{"formula": "AuIn2SnBi", "sg": "#156", "case": "(11-20) surface plane, 9.0 Å thick film", "xc": "LDA", "theoretical bandgap [eV]": 0.00}
{"formula": "RbTlLaInO4", "sg": "#10", "xc": "HSE06", "theoretical bandgap [eV]": 2.25}
{"formula": "InGeTe3", "sg": "#162", "case": "two-dimensional structure, N = 4 layers", "xc": "PBEsol+D3(BJ)", "electron affinity χ [eV]": 4.72}
{"formula": "Hf2Ta2Se2Te5S", "sg": "#8", "xc": "r2SCAN+rVV10", "remark": "doubtful: the cells may differ in a second way, such as a distortion that only some of them made, so their differences needn't come from the stated change", "density [g/cm3]": 7.975, "mean nearest-neighbor separation [angstrom]": 2.632, "average distance d_avg from Te to the 3 nearest atoms [angstrom]": 2.865, "average distance d_avg from S to the 3 nearest atoms [angstrom]": 2.468}
{"formula": "H8CdCuO4Cl4", "sg": "P-1", "xc": "PBEsol", "a-axis lattice constant [angstrom]": 3.985, "b [angstrom]": 6.978, "lattice constant c [angstrom]": 8.425}
{"formula": "MnBi2S4", "sg": "#141", "xc": "r2SCAN", "maximum local spin moment [Bohr magnetons]": 4.348}
{"formula": "Sb2SeTe2", "sg": "#2", "case": "As dopant on a Se site (6-fold site), site fraction 1/6", "xc": "PET-MAD-S 1.6+D3(BJ) (machine-learned potential)", "substitution energy E_sub [eV]": 0.85}
{"formula": "TaRhAl2", "sg": "#123", "case": "(110) surface plane, 16.5 Å thick film", "xc": "SOGGA", "remark": "doubtful: it includes the strain energy of another functional's geometry", "surface energy per unit area [J/m2]": 2.37}
{"formula": "K2AgCuF6", "sg": "#139", "case": "neutral K vacancy defect, 30 atoms/cell", "xc": "HSE06", "remark": "doubtful: the cells may differ in a second way, such as a distortion that only some of them made, so their differences needn't come from the stated change", "DOS near EF (about ±0.4 eV) [states/eV per atom]": 0.148}
{"formula": "In3Te", "sg": "#166", "xc": "r2SCAN", "DOS near EF (about ±0.2 eV) [states/eV per atom]": 0.384, "mean magnitude of the group velocity on the Fermi surface [10⁵ m/s]": 9.569}
{"formula": "AgBiSF2", "sg": "#63", "case": "Sb dopant on a S site, site fraction 1/6", "xc": "r2SCAN", "theoretical largest energy gap near the Fermi level [eV]": 0.972, "theoretical E_LUMO − E_HOMO [eV]": 0.668}
{"formula": "TiCo", "sg": "#63", "xc": "PET-OMat-S (machine-learned potential)", "V/N [Å^3/atom]": 13.3}
{"formula": "Zr6N5O", "sg": "#12", "case": "(010) surface plane, 14.5 Å thick film", "xc": "TM", "remark": "doubtful: it includes the strain energy of another functional's geometry", "surface energy per unit area [J/m2]": 3.30}
{"formula": "RhPtSi", "sg": "F-43m", "case": "neutral Si vacancy, 48-atom cell, from the pure elements", "xc": "r2SCAN", "formation enthalpy [eV]": 4.78}
{"formula": "ScZrGa4", "sg": "#44", "case": "(010) surface plane, 9.8 Å thick film", "xc": "rev-vdW-DF2", "remark": "doubtful: it includes the strain energy of another functional's geometry", "surface energy per unit area [J/m2]": 1.69}
{"formula": "In4P2AsSb", "sg": "#8", "case": "neutral interstitial Cu atom, pure-element reservoirs, 32-atom supercell", "xc": "PBEsol+D3(BJ)", "remark": "doubtful: it includes the strain energy of another functional's geometry", "formation enthalpy [eV]": 1.33}
{"formula": "CaAl2O4", "sg": "#11", "measured": "a = 5.556, b = 3.763, c = 7.056 Å (on the paper's own axes)", "xc": "HSE06", "a-axis lattice constant [angstrom]": 5.553, "b [angstrom]": 3.767, "lattice constant c [angstrom]": 7.056}
{"formula": "PbF3", "case": "(001) slab, thickness: approx. 9 Å", "xc": "HSE06", "E_vac − E_VBM [eV]": 9.09}
{"formula": "TaNb2Mo5", "sg": "#139", "case": "(100) surface plane, 9.0 Å thick film", "xc": "HSE06", "remark": "doubtful: it includes the strain energy of another functional's geometry", "surface energy per unit area [J/m2]": 3.00}
{"formula": "gamma-GaSe", "sg": "R3m", "case": "Li substituting for Se (site 2 of 2), 1 in 14", "measured": "undoped GaSe (R3m): band gap = 2.0 eV", "xc": "HSE06+D3(BJ)", "theoretical largest energy gap near the Fermi level [eV]": 0.901, "theoretical E_LUMO − E_HOMO [eV]": 0.000}
{"formula": "Sc3Rh2In4", "sg": "#174", "case": "Ga dopant on an In site (12-fold site), site fraction 1/12", "xc": "r2SCAN+SOC", "DOS near EF (about ±0.4 eV) [states/eV per atom]": 0.506}
{"formula": "BaSrPdAg", "sg": "#5", "xc": "r2SCAN", "bulk modulus B0 [GPa]": 32}
{"formula": "hilgardite-1A (Ca2H2B5O10Cl)", "sg": "P1", "case": "neutral O vacancy (site 5 of 10), 40-atom cell, from the pure elements", "xc": "LAK", "remark": "doubtful: it includes the strain energy of another functional's geometry", "formation enthalpy [eV]": 6.32}
{"formula": "In2AlN3", "sg": "#164", "case": "(11-20) surface plane, 4.7 Å thick film", "xc": "r2SCAN+D4", "surface energy per unit area [J/m2]": 2.30}
{"formula": "TiMnCo2", "sg": "P4/mmm", "xc": "PBEsol", "magnetic moment [μ_B/atom]": 1.21}
{"formula": "BaBiS2F", "sg": "#129", "case": "(100) surface plane, 6.3 Å thick film", "xc": "PBEsol", "electron affinity χ [eV]": 4.00}
{"formula": "rhombohedral InSe", "case": "Ir dopant on a Se site (site 1 of 2), Ir doping level: 12.5%", "measured": "undoped InSe (γ, R3m): band gap = 1.26 eV (single crystal, 300 K, direct)", "xc": "HSE06+D3(BJ)", "theoretical largest energy gap near the Fermi level [eV]": 0.343, "theoretical E_LUMO − E_HOMO [eV]": 0.000}
{"formula": "Ag2Cu3", "sg": "#166", "case": "(10-11) surface plane, 4.7 Å thick film", "xc": "r2SCAN", "theoretical bandgap [eV]": 0.00}
{"formula": "BaUSi2O8", "sg": "#63", "case": "Sb dopant on a Si site, site fraction 1/4", "xc": "PBEsol+U", "total magnetic moment per cell [Bohr magnetons]": 1, "maximum local spin moment [Bohr magnetons]": 0.184}
{"formula": "Ga3NP2", "sg": "#119", "case": "neutral Ga self-interstitial, 30 atoms/cell", "xc": "HSE06", "theoretical E_LUMO − E_HOMO [eV]": 0.529, "total magnetic moment per cell [Bohr magnetons]": 1, "maximum local spin moment [Bohr magnetons]": 0.140}
{"formula": "PdNi2Zn3", "sg": "#123", "case": "(110) surface plane, 3.9 Å thick film", "xc": "PBEsol", "theoretical bandgap [eV]": 0.00}
{"formula": "Sn", "case": "(110) slab, ~8 Å thick, outermost Sn replaced by Bi", "xc": "r2SCAN", "DOS near EF (about ±0.2 eV) [states/eV per atom]": 0.416}